Computed values

Task: estimate the PBEsol result for tetragonal AlH<sub>5</sub>Na<sub>2</sub> (space group P4/mmm) (under biaxial strain of +1.2% in the (110) plane).
Answer: average volume per atom 12 A^3/atom

Q: What does r2SCAN give for cubic tetramanganese nitride (space group Pm-3m) (remark: doubtful)?
A: The average volume per atom is 13 A^3/atom.
As measured, it has a volume of 11.57 Å³/atom (diffraction).

Q: What does PET-OMat-S (machine-learned potential) give for trigonal CrSi<sub>4</sub>TaTi<sub>4</sub> (space group P3m1)?
A: The average volume per atom is 17 A^3/atom.

Q: What does PBEsol give for tetragonal MgAg2SiTe4 (space group I-42m) (-1% uniaxial strain along [110])?
A: The average volume per atom is 30 A^3/atom.

Task: estimate the PBEsol result for BeMnS2 (space group I-42d).
Answer: average volume per atom 17 A^3/atom

Task: estimate the EAM (force field) result for orthorhombic Fe<sub>6</sub>MoTi<sub>5</sub> (space group Immm) (under uniaxial strain of +1.2% in the [100] direction).
Answer: average volume per atom 14 A^3/atom

Task: estimate the PET-OMat-S+D3(BJ) (machine-learned potential) result for monoclinic C<sub>10</sub>H<sub>8</sub>N<sub>6</sub> (space group P2<sub>1</sub>) (at 1 gigapascals) (remark: doubtful: it relaxed to a cell whose proportions differ from the given one's by over 8%).
Answer: average volume per atom 10 A^3/atom
When C10H8N6 (P21) at ambient pressure is measured, the volume is 10.59 Å³/atom (172 K, diffraction).

Q: What does rigid-ion Morse (force field) give for monoclinic Ge<sub>2</sub>MgO<sub>7</sub>Ti (space group C2)?
A: The average volume per atom is 12 A^3/atom.

Task: estimate the r2SCAN result for Cu2HgSnS3Se (space group Cm).
Answer: average volume per atom 22 A^3/atom

Task: estimate the r2SCAN result for orthorhombic CaIrLaPt (space group Amm2).
Answer: average volume per atom 23 A^3/atom

Task: estimate the PET-MAD-S 1.6+D3(BJ) (machine-learned potential) result for triclinic C<sub>4</sub>H<sub>8</sub>N<sub>2</sub>O<sub>2</sub>Se (space group P-1) (under uniaxial strain of -1.5% in the [010] direction).
Answer: average volume per atom 10 A^3/atom

Q: What does MACE-MPA-0 (machine-learned potential) give for monoclinic Co<sub>7</sub>Nb<sub>2</sub> (space group C2/m) (under biaxial strain of -1.6% in the (100) plane)?
A: The average volume per atom is 12 A^3/atom.

Q: What does BEEF-vdW give for CaPd4O8 (space group R-3m)?
A: The average volume per atom is 15 A^3/atom.

Task: estimate the PET-OMat-S (machine-learned potential) result for PdSn3 (space group Cmce) (+3% biaxial strain in the (100) plane).
Answer: average volume per atom 24 A^3/atom
In the lab, unstrained PdSn3 (Cmce) shows a volume of 22.60 Å³/atom (diffraction).

Task: estimate the bond-order (force field) result for hexagonal zinc telluride (space group P6<sub>4</sub>22) (remark: doubtful: it relaxed to a cell whose proportions differ from the given one's by over 8%).
Answer: average volume per atom 25 A^3/atom
When ZnTe (F-43m) is measured, the volume is 28.22 Å³/atom (diffraction).

Q: What does r2SCAN give for tetragonal BaFScSi (space group P4/nmm)?
A: The average volume per atom is 25 A^3/atom.

Q: What does r2SCAN give for trigonal Ba<sub>3</sub>O<sub>6</sub>Sn<sub>2</sub>Sr (space group P-3m1)?
A: The average volume per atom is 20 A^3/atom.

Q: What does SevenNet-0 (machine-learned potential) give for tetragonal NbNiRu<sub>2</sub> (space group P4/mmm)?
A: The average volume per atom is 14 A^3/atom.

Q: What does r2SCAN give for CaCu6As2 (space group P4/mmm)?
A: The average volume per atom is 15 A^3/atom.

Q: What does BEEF-vdW give for trigonal CN<sub>4</sub>Ru<sub>2</sub>Ta<sub>3</sub> (space group P3m1)?
A: The average volume per atom is 11 A^3/atom.

Task: estimate the PET-OMAD-S (machine-learned potential) result for tetragonal Al<sub>3</sub>GaIr<sub>4</sub>Rh<sub>4</sub>Zn<sub>4</sub> (space group P-42m).
Answer: average volume per atom 13 A^3/atom

Task: estimate the SevenNet-l3i5 (machine-learned potential) result for cubic Ag<sub>3</sub>FO<sub>4</sub>S (space group P-43m).
Answer: average volume per atom 15 A^3/atom

Q: What does r²SCAN+rVV10 give for monoclinic Pb<sub>7</sub>S<sub>5</sub>Se<sub>2</sub> (space group C2/m)?
A: The average volume per atom is 27 A^3/atom.

Task: estimate the PET-OMAD-S+D3(BJ) (machine-learned potential) result for tetragonal Cd<sub>2</sub>O<sub>8</sub>STe (space group P-4m2).
Answer: average volume per atom 27 A^3/atom